Computed values

[DFT-r2SCAN] Ta3Sn in Pm-3n: volume = 18.5 Å³/atom; vs measured: volume 18.36 Å³/atom (diffraction)
[DFT-r2SCAN] LaCoC2H in Amm2: volume = 11.1 Å³/atom
[r2SCAN+U] CrV3O8 in C2/m: volume = 9.8 Å³/atom
[DFT-r2SCAN] Bi2Mn5O12 in R-3: volume = 12.6 Å³/atom
[DFT-r2SCAN] Sc2Fe3Ir in R-3m: volume = 15.3 Å³/atom
[DFT-r2SCAN] Li2Fe3Ni9Si4P3 in P-6: volume = 11.8 Å³/atom
[r2SCAN+rVV10] SiAsH in P3m1: volume = 19.3 Å³/atom
[r2SCAN+rVV10] KPt2Zn in R-3m: volume = 24.9 Å³/atom
[DFT-r2SCAN] KInTe2 in I-42d: volume = 40.7 Å³/atom; vs measured: KInTe2 (I4/mcm): volume 33.53 Å³/atom (diffraction)
[r2SCAN+U] K2NiOsO6 in Fm-3m: volume = 12.1 Å³/atom
[DFT-r2SCAN] SrBeGe2S6 in I4/mcm: volume = 25.1 Å³/atom
[DFT-PBE] Si3B2O6(BO3)2 in C2: volume = 28.3 Å³/atom
[BEEF-vdW] CaEuNH in P63mc: volume = 17.2 Å³/atom
[DFT-r2SCAN] bcc thallium: volume = 30.1 Å³/atom; vs measured: volume 29.25 Å³/atom (diffraction)
[DFT-r2SCAN] Pt3Sn7Bi2 in P3m1: volume = 25.3 Å³/atom
[DFT-r2SCAN] Heusler Rh2MnSi: volume = 13.2 Å³/atom
[DFT-r2SCAN] Nd2IrP2 in P63/mmc: volume = 22.3 Å³/atom
[DFT-PBE] Rb3TaTe4 in Cmc21: volume = 45.4 Å³/atom
[DFT-PBE] CeW2CN2 in C2/m: volume = 12.0 Å³/atom
[r2SCAN+rVV10] ordered NbI2.5Br1.5 in P1: volume = 34.0 Å³/atom
[DFT-r2SCAN] EuGa4 in I4/mmm: volume = 20.2 Å³/atom; vs measured: volume 20.94 Å³/atom (diffraction)
[DFT-r2SCAN] UIr3B2 in P6/mmm: volume = 13.5 Å³/atom; vs measured: volume 13.24 Å³/atom (diffraction)
[DFT-r2SCAN] ThAl3 in I4/mmm: volume = 22.1 Å³/atom
[HSEsol] BaMgPoTe in I212121: volume = 37.3 Å³/atom
[r2SCAN+rVV10] Li2V5F12 in P-3: volume = 11.6 Å³/atom
[DFT-r2SCAN] K2VO(O2)2F in Pnma: volume = 15.6 Å³/atom
[DFT-PBE] Li2MgAl in Fm-3m: volume = 17.3 Å³/atom
[DFT-r2SCAN] Mn3Rh3Ir2 in Cmmm: volume = 13.7 Å³/atom
[DFT-r2SCAN] La2Pt2Sb in C2/c: volume = 24.3 Å³/atom
[r2SCAN+rVV10] SrGeP2 in Pna21: volume = 24.8 Å³/atom
[DFT-r2SCAN] GdPaIr4 in F-43m: volume = 17.9 Å³/atom
[r2SCAN+rVV10] Pb2MnNbO6 in Cm: volume = 12.8 Å³/atom